Computed values

| Formula | Symmetry | Case | Functional | Remark | Result | lab value |
|---|---|---|---|---|---|---|
| LiYNiSi | F-43m | - | r²SCAN50 | - | calculated direct band gap 3.248 eV | - |
| Sr2GaSi3 | Pmm2, #25 | - | r²SCAN+SOC | - | ΔHf -0.46 eV/atom | - |
| Cs2Na2HgAs2 | R-3m, #166 | - | PBEsol | - | volume per atom 37.1 Å3/atom | - |
| MgAu2SiSe4 | I-42m, #121 | - | r2SCAN | doubtful: the gap is so narrow that the bands may be inverted | me* 0.06 mₑ | - |
| InGa4BAs6 | P3m1, #156 | - | PBEsol | - | B0 71 GPa | - |
| FeSi | Pm-3m | at 3 GPa | PET-OMAD-S (machine-learned potential) | - | G_VRH 131.9 GPa; isotropic Young's modulus in the Voigt–Reuss–Hill (VRH) scheme 337.3 GPa; elastic stiffness coefficient c11 403.7 GPa; elastic stiffness coefficient c12 180.0 GPa; elastic stiffness coefficient c44 147.2 GPa; isotropic Poisson ratio (VRH) 0.279 | FeSi (P213) at ambient pressure: shear modulus 116.5 GPa (ultrasonic interferometry with synchrotron X-rays), Young's modulus 312 GPa (polycrystal, 273 K, flexural resonance) |
| ScPt2Cu | I4/mmm, #139 | - | SevenNet-0 (machine-learned potential) | without LO-TO splitting | highest optical phonon frequency at Γ 184 cm-1 | - |
| NbRh | P2/m, #10 | pressurized to 12 GPa | optPBE-vdW | - | average DOS within approximately ±0.2 eV of the Fermi level 0.972 states/eV per atom | - |
| InAlB2P4 | Pmm2, #25 | pressurized to 10 GPa | r2SCAN | - | calculated direct band gap 0.502 eV | - |
| GaAl6P7 | I-4m2, #119 | - | r²SCAN+rVV10 | - | hole conductivity effective mass (directional harmonic mean) 0.352 mₑ | - |
| BaMnSb | P4/nmm, #129 | - | optB88-vdW | not the ground state | ΔHf -0.43 eV/atom | - |
| Pd | Fm-3m | +1.6% uniaxial strain along [111], other dimensions held | GFN1-xTB (tight binding) | - | strain-induced change in total energy 2.344 meV/atom; uniaxial stress (+ tensile, − compressive) 2.634 GPa | - |
| AlP | P4_2/mnm, #136 | -1.5% (100) biaxial strain | SG4 | without LO-TO splitting | highest optical phonon frequency at Γ 470 cm-1 | - |
| chalcopyrite Ga0.5Al0.5As | - | - | r2SCAN | - | lowest zone-center optical phonon frequency (negative if imaginary) 90.29 cm-1; average lattice thermal conductivity at 300 K 39.60 W m⁻¹ K⁻¹; lattice contribution to the thermal conductivity normal to the c axis at 300 K 39.76 W m⁻¹ K⁻¹; κL,c(300 K) 39.29 W m⁻¹ K⁻¹; average lattice thermal conductivity of the isotopically pure crystal at 300 K 40.16 W m⁻¹ K⁻¹ | Ga0.5Al0.5As (alloy, F-43m): thermal conductivity 11 W/(m K) (alloy) |
| Al2In | Pmmn | - | AM05+SOC | - | average DOS within approximately ±0.2 eV of the Fermi level 0.457 states/eV per atom | - |
| Mo3Ir | Pm-3n | +2% uniaxial strain along [111] | r2SCAN | - | lattice parameter a 4.977 Å; crystal density 12.94 g/cm3; average nearest-neighbor distance 2.558 Å; minimum first-shell distance around Ir 2.767 Å; distance from iridium to the furthest atom in its first coordination sphere 2.798 Å; mean lateral strain ε_lat -0.693 % | unstrained Mo3Ir (A15, Pm-3n): a = 4.974 Å |
| ZrAuCu4 | F-43m, #216 | +1.6% (111) biaxial strain | EAM (force field) | - | strain-induced change in total energy 4.925 meV/atom; direction-averaged in-plane stress σip (positive for tension) 3.471 GPa | - |
| PbSnS3 | C2/m | on the lattice of BaSnS3 | r2SCAN | - | lowest zone-center optical phonon frequency (negative if imaginary) -44.96 cm-1 | - |
| In4AlSb5 | R3m | - | r2SCAN | - | volume per atom 34.0 Å3/atom | - |
| VGe | P2_13, #198 | - | BEEF-vdW | - | volume per atom 14.5 Å3/atom | - |
| Sn4SSe3 | R-3m | -3.6% uniaxial strain along [1-100] | PET-OMAD-S (machine-learned potential) | - | volume per atom 25.4 Å3/atom | - |
| ordered ScTe0.5Se1.5 | P-4m2, #115 | - | PBEsol+SOC | - | average DOS within approximately ±0.2 eV of the Fermi level 0.236 states/eV per atom | - |
| MgCd3SeTe3 | P3m1, #156 | -0.75% axial strain in the [11-20] direction | PBEsol | - | calculated direct band gap 0.510 eV | - |
| HfW2N | Cmmm, #65 | - | PBEsol | without LO-TO splitting | highest optical phonon frequency at Γ 618 cm-1 | - |
| MgHfCu2Ga2 | P-3m1, #164 | - | PBEsol | - | average DOS within approximately ±0.2 eV of the Fermi level 0.274 states/eV per atom; G_VRH 56.48 GPa; isotropic Young's modulus in the Voigt–Reuss–Hill (VRH) scheme 140.6 GPa; elastic stiffness coefficient c11 224.8 GPa; elastic stiffness coefficient c12 66.59 GPa; elastic stiffness coefficient c13 36.95 GPa | - |
| Ca3Zn3BiP2H3 | R3, #146 | - | r2SCAN | - | crystal density 4.660 g/cm3; average nearest-neighbor distance 2.051 Å; lattice parameter a 7.136 Å; c lattice constant 14.31 Å; P-site bond length averaged over the 3 nearest neighbours 2.373 Å | - |
| AuAlS2 | C2/c, #15 | (001) plane strained biaxially by +1.5%, remaining dimensions unchanged | HSE06 | - | calculated energy band gap 1.62 eV | - |
| Sb2S2Te | R3m, #160 | - | TM | - | calculated direct band gap 0.670 eV | - |
| SrCu2Te2 | I4/mmm, #139 | - | PET-MAD-S 1.6+D3(BJ) (machine-learned potential) | doubtful: the cell is unstable against strain in DFT | B0 54 GPa | - |
| ordered Ga0.4Al0.6N | Imm2, #44 | - | r2SCAN | - | B0 206 GPa | - |
| CsGaSe2 | C2/c, #15 | - | MACE-MPA-0 (machine-learned potential) | without LO-TO splitting | highest optical phonon frequency at Γ 265 cm-1 | - |
| Ti2Pt2GeSi | R3m | - | WC | - | hole conductivity effective mass (directional harmonic mean) 0.700 mₑ | - |